Calculated properties

Compound  Space group  Case  Method  Remark  Result  experiment
rock-salt ZnO  Fm-3m  -  r2SCAN meta-GGA  without LO-TO splitting  highest optical phonon frequency at Γ 231 cm-1  ZnO (P63mc): highest zone-centre phonon 551.7 cm⁻¹ (single crystal, 10 K, inelastic neutron scattering)
Li4 N4 Nb1 Y1  P2/m  -  PET-OMat-S (machine-learned potential)  -  shear modulus (VRH average) 96.92 GPa; E_VRH 228.1 GPa  -
ordered MoSSe₀.₅Te₀.₅  -  isolated sheet  DFT (PBE)  -  harmonic average of the effective mass of holes over crystal directions 5.896 mₑ  -
O6 Pb2 Sn1 Ti1  P4/mmm  -  DFT (PBE)  -  volume per atom 13.2 A^3/atom  -
Sb1 Sc1 Se1 Te2  -  isolated sheet, -1.2% biaxial strain in its plane  PET-OMAD-S (machine-learned potential)  without LO-TO splitting  highest optical phonon frequency at Γ 246 cm-1  -
Bi1 Cl12 Cs4 Ta1  R3̄m  -  WC  -  harmonic average of the effective mass of holes over crystal directions 3.407 mₑ  -
O6 Pb2 S1 Se1  Pm  -  r²SCANh  -  calculated VBM–CBM gap 4.13 eV  -
Ta2NbV3N6  P-6  +2% biaxial strain in the (0001) plane  DFT (PBEsol)  -  strain energy 16.84 meV atom⁻¹; half-trace of the in-plane stress tensor (compression negative) 12.98 GPa  -